First-principles data

As1 Mg1 Na1 (P4/nmm, no. 129)
functional: revPBE+D3(BJ)
remark: without LO-TO splitting
highest zone-center phonon: 328 cm⁻¹

gamma-zirconium monohydride, at a pressure of 6 GPa
functional: PET-OMat-S (machine-learned potential)
remark: without LO-TO splitting
highest zone-center phonon: 1375 cm⁻¹

GeSi7 (Pmm2), +3% shear strain between [100] and [010]
functional: Tersoff (force field)
remark: without LO-TO splitting
highest zone-center phonon: 533 cm⁻¹

magnesium tin nitride (P3m1, no. 156)
functional: PET-OMat-S (machine-learned potential)
remark: without LO-TO splitting
highest zone-center phonon: 629 cm⁻¹

Ge1 Si3 (P2/m, no. 10), (100)-plane biaxial strain: -2.4%, cell clamped out of plane
functional: GFN1-xTB (tight binding)
remark: without LO-TO splitting
highest zone-center phonon: 479 cm⁻¹
lab value: Si0.75Ge0.25 (diamond-type random alloy, Fd-3m): highest zone-centre phonon 502 cm⁻¹ (film, 300 K, Raman scattering)

As4 In3 Tl1 (P3m1, no. 156)
functional: GFN1-xTB (tight binding)
remark: without LO-TO splitting
highest zone-center phonon: 235 cm⁻¹

C4 Cr3 V1 (Pmmm, no. 47)
functional: PET-OMat-S (machine-learned potential)
remark: without LO-TO splitting
highest zone-center phonon: 695 cm⁻¹

Cs1 F1 I5 Rb1 Sn1 (Imm2, no. 44)
functional: PET-MAD-S 1.6 (machine-learned potential)
remark: without LO-TO splitting
highest zone-center phonon: 509 cm⁻¹

Ge1 Si1 (P2_1/m, no. 11), (001)-plane biaxial strain: +2.4%, cell clamped out of plane
functional: CHGNet 0.3.0 (machine-learned potential)
remark: without LO-TO splitting
highest zone-center phonon: 366 cm⁻¹
lab value: Si0.5Ge0.5 (diamond-type random alloy, Fd-3m): highest zone-centre phonon 490 cm⁻¹ (film, 300 K, Raman scattering)

niobium disulphide, sheet
functional: PBEsol
remark: without LO-TO splitting
highest zone-center phonon: 388 cm⁻¹

I4 S1 Se1 (Cmmm, no. 65)
functional: rev-vdW-DF2
remark: without LO-TO splitting
highest zone-center phonon: 263 cm⁻¹

PbSnSSe (Pmm2)
functional: LDA
remark: without LO-TO splitting
highest zone-center phonon: 143 cm⁻¹